First-principles data

When Ba(OH)2·H2O (Pmc21) is calculated with DFT-PBE, the computed band gap is 3.89 eV. When Nb2V4ZnAl (P4/mmm) is calculated with DFT (r2SCAN), the bulk modulus is 138 GPa, the shear modulus is 68 GPa and the Young's modulus is 176 GPa. When CsNiCrF6 (F-43m) is calculated with DFT-PBE, the magnetic moment is 0.56 μB per atom. When Cs2Te3 (Fmmm) is calculated with DFT-PBE, the volume is 53.1 Å³ per atom. When Mn4Fe4Co7Si5 (R3m) is calculated with DFT (r2SCAN), the computed band gap is 0.00 eV. When VCo2B6 (P6/mmm) is calculated with DFT (r2SCAN), the volume is 7.7 Å³ per atom. When MgInGaTe4 (I-4) (gap: HSE06, wavelength: 589, thickness: 500) is calculated with PBE with spin-orbit coupling, by independent particles and with the shift to HSE06's gap, the electronic permittivity by independent particles with spin-orbit coupling is 7.98. When TlCaI3 (R3c) is calculated with DFT-PBE, the magnetic moment is 0.00 μB per atom. We ran DFT (r2SCAN) on RbFe(SO4)2 (P-3) and found that its density is 3.24 g/cm³ and its cohesive energy is 4.54 eV/atom. We ran HSEsol on Lu2O2IF (Cmcm) and found that its magnetic moment is 0.00 μB per atom. When CeNb2O6 (Cmmm) is calculated with DFT (r2SCAN), the volume is 13.7 Å³ per atom. When Rb2Mo3Ru3As6 (P-6) is calculated with a learned potential, which relaxed it where DFT didn't, the volume, as a learned potential alone relaxes it is 23.12 Å³ per atom, the formation energy, as a learned potential alone relaxes it is -0.255 eV per atom and the energy above rivals, as a learned potential alone relaxes it is 118 meV per atom. We ran r2SCAN+U on Fe2CrO3F3 (P-3) and found that its density is 4.32 g/cm³ and its energy above competing phases is 58 meV/atom. We ran PBEsol+DMFT at 600 K with a fixed double counting, paramagnetic on Ti4FeGe3 (I4/mcm) (double counting: fixed, kelvin: 600) and found that its paramagnet's gap by DMFT is 0.0 eV, its mass enhancement by DMFT is 2.4, its electronic heat capacity coefficient γ by DMFT, per formula unit is 80.3 mJ/(mol K²), its paramagnet's largest lasting local moment along one axis by DMFT is 1.2 μB and its largest instantaneous local moment along one axis by DMFT is 2.08 μB. When Rb3Cu3As2 (R-3m) is calculated with DD-r2SCANH with spin-orbit coupling, the computed band gap is 2.45 eV. Experimentally, Sb2S3 (Pnma) has a volume of 24.37 Å³/atom (diffraction). We ran r2SCAN+rVV10 on antimony(III) sulfide (Cm) and found that its volume is 28.3 Å³ per atom.